| Crystal | Symmetry | System | lab value | Method | Remark | Result |
|---|---|---|---|---|---|---|
| TiRu$_{2}$NbO$_{8}$ | Cmmm, no. 65 | - | - | LDA | - | density of states within about 0.4 eV of the Fermi energy 0.591 states/eV per atom; spin polarization around the Fermi energy -14.31 %; highest spin magnetic moment among all atomic sites 0.562 μB |
| TiNbN$_{2}$ | Pmm2, no. 25 | - | - | r2SCAN | - | theoretical VBM–CBM gap 0.00 eV |
| AgGa3 | Cmmm | - | - | SevenNet-l3i5 (machine-learned potential) | doubtful: it relaxed to a cell whose proportions differ from the given one's by over 8%; without LO-TO splitting | highest optical phonon frequency at Γ 174 1/cm |
| ZrTiO4 | Cmmm | +3.6% biaxial strain in the (001) plane | - | LDA | - | cell volume per atom 11.9 Å³ per atom |
| Ti$_{2}$AlCu | P4mm, no. 99 | using the Ti$_{2}$CoCu cell parameters | - | r2SCAN | - | theoretical VBM–CBM gap 0.00 eV |
| ScSbSe$_{2}$Te | R3m, no. 160 | +1.6% biaxial (0001) strain at constant perpendicular cell length | - | PBE+D3(BJ) | doubtful: the gap is so narrow that the bands may be crossed or inverted | theoretical lowest direct bandgap 0.489 eV |
| cubic CsGeI3 | Pm-3m | - | - | AM05 | - | reciprocal of the direction-averaged inverse hole effective mass 0.040 m0; G$_{Hill}$ 11.70 GPa; polycrystalline Young's modulus (Hill) 29.07 GPa; elastic stiffness constant C$_{11}$ 41.53 GPa; elastic stiffness constant C$_{12}$ 7.41 GPa |
| silica | C222$_{1}$, no. 20 | -4.5% (100) biaxial strain | unstrained SiO2 (P42/mnm): optical gap 8.75 eV (single crystal, 290 K, optical absorption threshold) | PBEsol+D3 | - | theoretical lowest direct bandgap 5.803 eV |
| InGaAlP$_{3}$ | Cm, no. 8 | - | - | PBEsol | - | reciprocal of the direction-averaged inverse hole effective mass 0.242 m0; G$_{Hill}$ 42.49 GPa; polycrystalline Young's modulus (Hill) 108.1 GPa; Poisson's ratio (Voigt–Reuss–Hill average) 0.272; Vickers hardness H$_{V}$ from an empirical formula 6.416 GPa |
| GeHf$_{2}$O$_{6}$ | C2, no. 5 | - | - | PBE | - | average of the 4 shortest interatomic distances from the Hf site 1.953 angstrom |
| lead metagermanate | R32, no. 155 | - | - | r²SCAN+rVV10 | - | electron band mass 0.42 m0 |
| TaSbO5 | I4mm | - | - | MACE-MPA-0 (machine-learned potential) | - | cell volume per atom 19.0 Å³ per atom |
| Li2InAl | Fm-3m | on the lattice of Li2AgAl | - | PBEsol | - | theoretical VBM–CBM gap 0.00 eV |
| K2W3O9 | P-3m1 | - | - | PET-OMAD-S (machine-learned potential) | - | cell volume per atom 12.5 Å³ per atom |
| Zr2Ge2PCl | P4mm | - | - | rev-vdW-DF2 | doubtful | density of states within about 0.2 eV of the Fermi energy 0.198 states/eV per atom |
| tricobalt tetroxide | Fd-3m, no. 227 | -0.75% [001] uniaxial strain | unstrained Co3O4 (Fd-3m): density 6.07 g/cm³ (288 to 298 K) | PBE | doubtful | crystallographic density D$_{x}$ 6.175 g/cc; mean nearest-neighbor separation 1.891 angstrom; minimum distance from Co to its nearest neighbors 1.876 angstrom; distance from Co to its farthest first-shell neighbor 1.933 angstrom; average transverse strain 0.328 % |
| SnPbSi2Ge4 | Fmm2 | -4.5% biaxial strain in the (001) plane | - | GFN1-xTB (tight binding) | - | E$_{strained}$ − E$_{unstrained}$ 29.49 meV/atom; average in-plane stress (tensile positive) -3.953 GPa |
| SnGeGaSb3Te8 | Pm | - | - | r2SCAN | doubtful: it includes the strain energy of another functional's geometry | E$_{form}$ -0.03 eV atom⁻¹ |
| MgZn5O6 | R3 | -1% biaxial strain in the (0001) plane | - | PBE | - | cell volume per atom 12.2 Å³ per atom |
| Hf$_{3}$Nb$_{3}$Al$_{2}$C$_{4}$ | P3m1, no. 156 | P = 2 GPa | - | r2SCAN | - | cell volume per atom 14.1 Å³ per atom |
| Ga2TaNbO8 | I-4m2 | - | - | MACE-MPA-0 (machine-learned potential) | - | cell volume per atom 11.4 Å³ per atom |
| LuTaO4 | P-4m2 | - | - | PBEsol | - | theoretical lowest direct bandgap 2.658 eV |
| AgSbCl$_{4}$ | P3m1, no. 156 | - | - | PBE+D3(BJ) | - | reciprocal of the direction-averaged inverse hole effective mass 1.234 m0 |
| 2H-tungsten diselenide | - | -3% biaxial (0001) strain at constant perpendicular cell length | WSe2 (P63/mmc): band gap 1.2 eV (n-type) | HSE06 | doubtful: the step to a band edge, which was taken from another method's bands, may not hold here | theoretical VBM–CBM gap 1.30 eV |
| HfZrSiGe | Pm, no. 6 | - | - | TPSS | - | E$_{form}$ -0.87 eV atom⁻¹ |
| In3AlAs4 | Cm | - | - | HSE06 | - | theoretical VBM–CBM gap 0.98 eV |
| Zr$_{2}$GeSiS$_{2}$ | P-4m2, no. 115 | +1.6% (001) biaxial strain | - | PBEsol | - | cell volume per atom 17.3 Å³ per atom |
| Sn$_{2}$CGe | P-4m2, no. 115 | P = 3 GPa | - | LDA | - | electronic density of states at the Fermi level N(E$_{F}$) 0.080 states/eV per atom |
| TaMoSe$_{4}$ | - | 2D slab | - | MS2 | doubtful: it includes the strain energy of another functional's geometry | E$_{form}$ -0.73 eV atom⁻¹ |
| orthorhombic TiNiSi | Pnma, no. 62 | +2% (001) biaxial strain | - | RPBE | - | theoretical VBM–CBM gap 0.00 eV |
| cubic perovskite lead hafnate | - | - | - | PBE | - | Poisson's ratio (Voigt–Reuss–Hill average) 0.279; v$_{L}$ (polycrystal) 5.309 km s⁻¹; polycrystalline transverse sound velocity 2.941 km s⁻¹; Debye temperature from elastic constants 400.0 K |
| rutile (titanium dioxide) | - | +1% (001) biaxial strain | unstrained TiO2 (rutile, P42/mnm): highest zone-centre phonon 826 cm⁻¹ (single crystal, B2g mode) | r2SCAN | without LO-TO splitting | highest optical phonon frequency at Γ 794 1/cm |